Computed values

compound & symmetry & case & method & computed bandgap energy [eV] & experiment \\
\hline
ordered In0.75Al0.25P0.75As0.25 & P3m1 & - & MS2 & 0.98 & - \\
Zn5HgSe3Te3 & P3m1 & at 1 GPa & HSE12 & 1.56 & - \\
In5B2P5As2 & Imm2 & - & DFT-HSE06 & 0.58 & - \\
hafnium vanadium phosphide (HfV6P4) & P-6m2 & - & vdW-DF3-opt1 & 0.00 & - \\
ordered Ba0.75Sr0.25O & Amm2 & - & DFT-PBEsol & 1.68 & - \\
Na-Ba-Cd-Bi compound NaBaCdBi & F-43m & - & DFT-HSE06 & 0.65 & - \\
Y-Zn-Ga compound Y3ZnGa2 & I4/mmm & - & DFT-HSE06 & 0.00 & - \\
Hf2ZrVMn2Si4 & Cm & +2.4% uniaxial strain along [010] & DFT-HSE06 & 0.00 & - \\
Nb-Ir-Ga-Bi compound Nb2Ir2GaBi & I-42d & fixed Nb2Co2GaBi cell & HSE12s & 1.07 & - \\
Cu2TiSe2Te & Imm2 & - & DFT-HSE06 & 1.12 & - \\
La-Fe-Al compound LaFeAl4 & Pmma & - & vdW-DF & 0.00 & - \\
thallium gold bismuth chloride (TlAu2BiCl6) & R-3 & - & DD-r²SCANH & 3.97 & - \\
ordered Cu2CdSn0.5Si0.5SSe3 & Cm & +1% [001] uniaxial strain & DFT-r2SCAN & 0.39 & - \\
NiPS3 & C2/m & +3% [100] uniaxial strain & HSEsol & 2.65 & NiPS3 (C2/m): optical gap = 1.8 eV (roughly, the onset of absorption above weak d–d peaks, between 10 and 400 K, by spectroscopic ellipsometry, on a single crystal) \\
calcium zirconium nitride (CaZrN2) & R-3m & - & BEEF-vdW & 0.58 & - \\
copper sulfide (CuS) & F-43m & - & DFT-HSE06 & 0.00 & - \\